(001) tetragonal Tl3Y6O2 surface (No. 139)
functional: r2SCAN+rVV10
work function φ: 3.23 eV

(331) cubic SnInCo2 surface (No. 225)
functional: r²SCAN
surface formation energy: 1.02 J/m2

hexagonal RhZr6Te2 (No. 189)
functional: r²SCAN
G-modulus: 61 GPa
Young's modulus: 156 GPa

triclinic W2Li2O7 (No. 2)
functional: the study of doping limits (r2SCAN, against HSE06's band edges)
VBM-referenced Fermi energy at the hole-doping limit: 2.17 eV

orthorhombic Zr2HfN4 (No. 62)
functional: r²SCAN
bulk elastic modulus: 212 GPa

hexagonal Sn2Mo (No. 180)
functional: r²SCAN
magnetic moment per atom: 0.00 Bohr magnetons per atom

(100) orthorhombic Ti2NiO5 surface (No. 63)
functional: r²SCAN
surface formation energy: 0.88 J/m2

cubic La3SiCl3 (No. 214)
functional: r2SCAN+rVV10
G-modulus: 19 GPa
Young's modulus: 48 GPa

(102) chalcopyrite BeSiAs2 surface
functional: r²SCAN
molecular H2 adsorption energy (DFT, r2SCAN): -0.07 eV

monoclinic Gd2GeB2O8 (No. 14)
functional: r²SCAN
cell volume per atom: 10.7 A^3/atom
measured: Gd2GeB2O8 (Pbcn): volume = 10.67 Å³/atom (293 K, diffraction)

Li2Mg2Ag5 (P-1), (010) surface
functional: r²SCAN
work function φ: 3.23 eV

tetragonal Ir2Nb (No. 141)
functional: r²SCAN
E_f: -0.64 eV/atom

hexagonal Ga3Hf5 (No. 193)
functional: r²SCAN
remark: the magnetic order is undecided
maximum local magnetic moment: 0.15 μB
saturation magnetic polarisation Js: 0.06 T
modulus of the electron spin polarization P(EF): 0.00 %
energy by which FM order is favored over the best competing order: 1 meV per magnetic atom

TmHg (Pm-3m)
functional: r²SCAN
crystallographic density Dx: 12.74 g cm⁻³
energy relative to the most stable decomposition products: -85 meV/atom
D(EF): 0.57 per eV per atom

orthorhombic Mn2Sr2O5 (No. 55)
functional: r2SCAN+rVV10
elongation of the Wulff shape: 1.01
degree of flatness of the equilibrium particle shape: 1.06
fraction of the Wulff shape covered by the predominant {hkl} family: 23 %
weighted surface energy of the Wulff shape: 1.45 J/m2
formation energy at a particle size of 5 nm: -2.565 eV/atom
sphericity of the equilibrium crystal shape: 0.96

cubic MoSn15Te16 (No. 229)
functional: HSE06
calculated E_gap: 0.00 eV

orthorhombic TlPm2Te (No. 63)
functional: r2SCAN+rVV10
E_f: -1.14 eV/atom

CaY2O4 (Fd-3m)
functional: G₀W₀@r2SCAN (with r2SCAN's spin-orbit coupling added)
calculated direct QP gap (G₀W₀+SOC): 6.60 eV
lowest direct bandgap relative to the fundamental bandgap (one-shot GW with spin-orbit interaction): 0.09 eV

(10-11) C40 VSi2 surface (No. 181)
functional: r²SCAN
surface formation energy: 2.14 J/m2

(112) tetragonal GaHf2Sb3 surface (No. 115)
functional: r2SCAN+rVV10
work function φ: 4.53 eV

hexagonal InHfCu2 (No. 194)
functional: r²SCAN
mean formation energy of a set of vacancies: 1.47 eV

tetragonal Al4MnZnSe8 (No. 81)
functional: r²SCAN
crystallographic density Dx: 4.14 g cm⁻³
energy relative to the most stable decomposition products: 1 meV/atom
cohesive energy of the solid: 3.81 eV/atom

delafossite FeCuO2 (No. 166), ion: O, by: vacancy, directions: 1
functional: r2SCAN+U (on a learned potential's structures, which DFT didn't relax again where its forces were small, with any size correction from that potential's own relaxations)
remark: here with no correction for the supercell's size
O vacancy migration barrier along the lowest-energy path: 0.70 eV

Li24RuNb7O28 (P1)
functional: HSEsol
remark: the magnetic order is undecided
magnetic moment per atom: 0.02 Bohr magnetons per atom